- VAsO5 (Pmn21), sheet, 2 layers: PBE+D3(BJ) cleavage energy Ecl 0.42 J m⁻²
- monoclinic ordered Zr0.5Ti0.5O2 (C2/m): SevenNet-l3i5 (machine-learned potential) average volume per atom 13.8 Å³/atom
- monoclinic InSe (C2/m), sheet, 4 layers: PBE+D3(BJ) average nearest-neighbor distance ⟨dNN⟩ 2.684 angstrom, vertical distance between the top and bottom atoms 16.66 angstrom, mean spacing of neighbouring layers 4.469 angstrom
- monoclinic ordered Si0.5Sn0.125Ge0.375 (Pm): PET-OMAD-S (machine-learned potential) formation energy per atom 0.06 eV atom⁻¹
- t-O2Zr, V_Zr⁰, biaxial ε∥ = -1.2% on (001), 24 atoms/cell: GGA-PBEsol total spin magnetic moment of the cell 4 μB, maximum spin magnetic moment on a single atom 0.551 μB
- rhombohedral PtTe (R-3m), O_i⁰, 28-atom simulation cell, Pt-rich chemical potentials: GGA-PBEsol (remark: doubtful: it includes the strain energy of another functional's geometry) E_form -0.16 eV
- rhombohedral CGe (R-3m), (11-20) surface, d_slab = 16.3 Å: GGA-PBE average nearest-neighbor distance ⟨dNN⟩ 1.757 angstrom, film thickness (nucleus to nucleus) 15.06 angstrom, min. internuclear distance 1.328 angstrom
- orthorhombic ordered In0.4Al0.6P0.2As0.8 (Imm2), (010) surface, d_slab = 8.2 Å: GGA-PBEsol average nearest-neighbor distance ⟨dNN⟩ 2.461 angstrom, film thickness (nucleus to nucleus) 6.748 angstrom, min. internuclear distance 2.382 angstrom
- CdZnO2 (P-4m2), neutral Zn-on-Cd antisite, under -2.4% of biaxial strain in the (001) plane (on the ordered crystal's own axes), 32-atom cell: GGA-PBEsol mean radial displacement of the defect's first coordination shell (positive outward) -0.184 angstrom, largest displacement magnitude among host-lattice atoms 0.184 angstrom
- monoclinic O7ScSi2Y (C2), V_Si⁰, 33 atoms per supercell: GGA-PBEsol mean radial displacement of the defect's first coordination shell (positive outward) -0.091 angstrom, largest displacement magnitude among host-lattice atoms 0.912 angstrom
- orthorhombic CdHgIP (Pmm2), Al_Hg, Al doping level: 12.5%: GGA-PBEsol a-axis lattice constant 4.409 angstrom, unit cell dimension b 4.479 angstrom, length of lattice vector c 6.345 angstrom, average distance from the dopant site to its 2 nearest neighbors 2.334 angstrom, per-atom volume change ΔV/V0 -0.360 %
- monoclinic CLiNaO3 (C2/m): GGA-PBEsol average volume per atom 10.8 Å³/atom; vs expt.: CLiNaO3 (P1): volume 10.78 Å³/atom (295 K, diffraction)
- fcc Cu, (311) surface, d_slab = 4.3 Å: GGA-PBEsol E_vac − EF 4.48 eV; vs expt.: work function 4.42 eV ((311) face)
- ordered Ti0.5Zr0.5, (100)-cut slab, ~8 Å thick ({11-20} of the parent hexagonal lattice): rSCAN E_vac − EF 3.29 eV
- rhombohedral ordered Sn0.5Ge0.5 (R-3m), (11-20) surface, H-terminated 8.8 Å slab: GGA-PBE E_vac − E_VBM 4.54 eV
- α-Ta2C (P-3m1): GGA-PBE (remark: doubtful) average vF 4.083 10⁵ m/s
- Zn4SeS3 (Cm): DFT-LDA average volume per atom 19.5 Å³/atom
- monoclinic GeO6Si2 (C2), N_O (site 2 of 3), N doping level: 16.7%: DFT-LDA total spin magnetic moment of the cell 1 μB, maximum spin magnetic moment on a single atom 0.295 μB
- monoclinic ordered Ga0.5Al0.5P0.75As0.25 (Cm), (010) surface, d_slab = 7.9 Å: r²SCAN E_vac − E_VBM 5.72 eV
- beta-NNbO: MACE-MPA-0 (machine-learned potential) average volume per atom 11.1 Å³/atom; vs expt.: volume 10.65 Å³/atom (diffraction)
- tetragonal ordered Sc0.75In0.25N (I4/mmm), Zr_Sc (site 2 of 2), 1 of 12 replaced: GGA-PBEsol a-axis lattice constant 4.524 angstrom, length of lattice vector c 9.068 angstrom, average distance from the dopant site to its 6 nearest neighbors 2.224 angstrom, per-atom volume change ΔV/V0 0.334 %
- SnSiO4 (I41md): PBE+D3(BJ) formation energy per atom -1.98 eV atom⁻¹
- rhombohedral AlO3Sc (R3c): GGA-PBEsol C33 250.8 GPa, C44 104.1 GPa, maximum zone-centre vibrational frequency of the computational cell 699.9 cm^-1, ν_VRH 0.269, longitudinal sound velocity vl (polycrystalline) 8.950 km/s, isotropic aggregate VS 5.029 km/s; vs expt.: AlO3Sc (Pnma): longitudinal speed of sound 9.25 km/s (polycrystal, bulk density 4.15 g/cm3), transverse speed of sound 4.86 km/s (polycrystal, bulk density 4.15 g/cm3)
- Ge3SnSi2N8 (R-3m): GGA-PBEsol formation energy per atom -0.30 eV atom⁻¹